{"formula": "K2CdCl4", "sg": "I4/mmm", "xc": "DFT-r2SCAN", "calculated VBM–CBM gap [eV]": 3.93}
{"formula": "LiBaF3", "sg": "Pm-3m", "xc": "DFT-HSE06", "calculated VBM–CBM gap [eV]": 8.71, "lab value": "band gap 9.8 eV"}
{"formula": "zinc-blende ZnS", "sg": "F-43m", "case": "+2.4% biaxial strain in the (001) plane, other dimensions held", "xc": "GW (G0W0 from PBE)", "calculated VBM–CBM gap [eV]": 3.09, "lab value": "unstrained ZnS (zinc blende, F-43m): band gap 3.68 eV (direct, bulk)"}
{"formula": "K2PdF4", "sg": "P4/mmm", "xc": "PBE0@PBE", "calculated VBM–CBM gap [eV]": 3.98}
{"formula": "NaSrSb", "sg": "P-62m", "xc": "HSE06@PBE", "calculated VBM–CBM gap [eV]": 1.67}
{"formula": "Nowotny–Juza LiZnN", "case": "(111) plane strained biaxially by +3%", "xc": "DFT-PBEsol", "calculated VBM–CBM gap [eV]": 0.44, "lab value": "unstrained LiZnN (F-43m): band gap 1.91 eV (at an unstated temperature)"}
{"formula": "YGaN2", "sg": "P-4m2", "xc": "DFT-r2SCAN", "calculated VBM–CBM gap [eV]": 0.81}
{"formula": "Ga3InN", "sg": "Pm-3m", "xc": "DFT-r2SCAN", "calculated VBM–CBM gap [eV]": 0.00}
{"formula": "PbFCl-type LaSF", "case": "(001) plane strained biaxially by +1.5%", "xc": "DFT (LDA)", "calculated VBM–CBM gap [eV]": 1.33, "lab value": "unstrained LaSF (tetragonal, PbFCl type, P4/nmm): optical gap 3.0 eV (diffuse reflectance)"}
{"formula": "Nowotny–Juza LiZnAs", "case": "(001) plane strained biaxially by -2%", "xc": "DFT-PBEsol", "calculated VBM–CBM gap [eV]": 0.75, "lab value": "unstrained LiZnAs (F-43m): band gap 1.51 eV"}
{"formula": "AgCuIn2", "sg": "P3m1", "xc": "WC", "calculated VBM–CBM gap [eV]": 0.00}
{"formula": "ZrCO4", "sg": "I41/amd", "xc": "HSE06@PBE", "calculated VBM–CBM gap [eV]": 6.42}
{"formula": "ordered Sc0.5In0.5N", "sg": "P4/mmm", "case": "under +1.2% shear between [001] and [110]", "xc": "DFT-PBE", "calculated VBM–CBM gap [eV]": 0.44}
{"formula": "BaScGeH", "sg": "P3m1", "case": "in the unit cell of BaAlGeH", "xc": "B3LYP", "calculated VBM–CBM gap [eV]": 1.96}
{"formula": "rock-salt LiBr", "xc": "DFT (LDA)", "calculated VBM–CBM gap [eV]": 5.14, "lab value": "band gap 7.6 eV (NaCl structure)"}
{"formula": "YLuCo6B4", "sg": "P6/mmm", "xc": "WC", "calculated VBM–CBM gap [eV]": 0.00}
{"formula": "B1 BaS", "xc": "GW (G0W0 from PBE)", "calculated VBM–CBM gap [eV]": 3.50, "lab value": "band gap 3.78 eV (rock salt, indirect)"}
{"formula": "NaCl-type SrSe", "case": "(001) plane strained biaxially by -2.4%", "xc": "DFT-HSE06", "calculated VBM–CBM gap [eV]": 2.90, "lab value": "unstrained SrSe (NaCl type, Fm-3m): band gap 3.81 eV (single crystal, 2 K, indirect, X conduction band to Γ valence band)"}
{"formula": "half-Heusler ScNiSb", "sg": "F-43m", "case": "uniaxial strain ε = +1.2% along [001]", "xc": "DFT (LDA)", "calculated VBM–CBM gap [eV]": 0.28, "lab value": "unstrained ScNiSb (F-43m): band gap 0.38 eV (Arrhenius fit of resistivity)"}
{"formula": "GeC", "sg": "R-3m", "case": "(0001) plane strained biaxially by +1.2%", "xc": "DFT-PBEsol", "calculated VBM–CBM gap [eV]": 0.57}
{"formula": "MgGeN2", "sg": "P3m1", "xc": "GW (G0W0 from PBE)", "calculated VBM–CBM gap [eV]": 1.29, "lab value": "MgGeN2 (Pna21): band gap 4.28 eV (film, optical transmittance)"}
{"formula": "ZrMoGe2", "sg": "R-3m", "xc": "DFT-r2SCAN", "calculated VBM–CBM gap [eV]": 0.00}
{"formula": "ordered AlP0.5Sb0.5", "sg": "P-4m2", "xc": "DFT-HSE06", "calculated VBM–CBM gap [eV]": 1.28}
{"formula": "rock-salt CsBr", "sg": "Fm-3m", "xc": "HSE06@PBE", "calculated VBM–CBM gap [eV]": 5.56, "lab value": "CsBr (Pm-3m): band gap 7.3 eV"}
{"formula": "antifluorite K2Se", "xc": "DFT-HSE06", "calculated VBM–CBM gap [eV]": 3.12}
{"formula": "antifluorite Na2O", "case": "under uniaxial strain of -3% in the [001] direction, other dimensions fixed", "xc": "DFT-PBE", "calculated VBM–CBM gap [eV]": 2.10}
{"formula": "CsI", "sg": "Fm-3m", "xc": "DFT-HSE06", "calculated VBM–CBM gap [eV]": 5.10, "lab value": "CsI (Pm-3m): band gap 6.2 eV"}
{"formula": "NiTe", "sg": "P63/mmc", "case": "in the unit cell of PdTe", "xc": "DFT-HSE06", "calculated VBM–CBM gap [eV]": 0.00}
{"formula": "Tl3VSe4", "sg": "I-43m", "xc": "GW (G0W0 from PBE)", "calculated VBM–CBM gap [eV]": 2.69}
{"formula": "cubic BaF2", "sg": "Fm-3m", "case": "P = 7.5 GPa", "xc": "DFT-HSE06", "calculated VBM–CBM gap [eV]": 9.26, "lab value": "BaF2 (Fm-3m) at ambient pressure: band gap 10.6 eV"}
{"formula": "Nb", "case": "uniaxial strain ε = -3% along [110]", "xc": "DFT-PBEsol", "calculated VBM–CBM gap [eV]": 0.00, "lab value": "unstrained Nb (Im-3m): band gap 0 eV (a metal, no gap)"}
{"formula": "hcp Ag", "case": "uniaxial strain ε = +2% along [1-100]", "xc": "SCC-DFTB (tight binding)", "calculated VBM–CBM gap [eV]": 0.00, "lab value": "unstrained Ag (Fm-3m): band gap 0 eV (a metal, no gap)"}